Simulation summary

| Compound | Symmetry | observed | Theory | Cell volume per atom [Å^3/atom] |
|---|---|---|---|---|
| KTe | P6_3/mmc | volume 42.70 Å³/atom (diffraction) | r2SCAN meta-GGA | 42.1 |
| Hg2Ta3S6 | Amm2 | - | r²SCAN+rVV10 | 23.0 |
| Pt2CsSe3 | R-3m | - | r²SCAN+rVV10 | 27.9 |
| AuNaS | Cmcm | - | r²SCAN+rVV10 | 22.3 |
| Be2ZrH2 | P-3m1 | - | r2SCAN meta-GGA | 8.4 |
| AgNa3O2 | Ibam | volume 14.68 Å³/atom (diffraction) | r2SCAN meta-GGA | 14.4 |
| Li2Al2Si3O10 | P3121 | - | r2SCAN meta-GGA | 12.7 |
| CsSiPTe | C2 | - | r²SCAN+rVV10 | 34.4 |
| AlCsSbI7 | Cm | - | r²SCAN+rVV10 | 43.4 |
| VNbRb2O6 | P2_1/m | - | DFT (PBEsol) | 16.9 |
| BaNaSb | P-62m | - | r²SCAN+rVV10 | 34.9 |
| PtHfSi | F-43m | PtHfSi (Pnma): volume 15.91 Å³/atom (diffraction) | r2SCAN meta-GGA | 18.6 |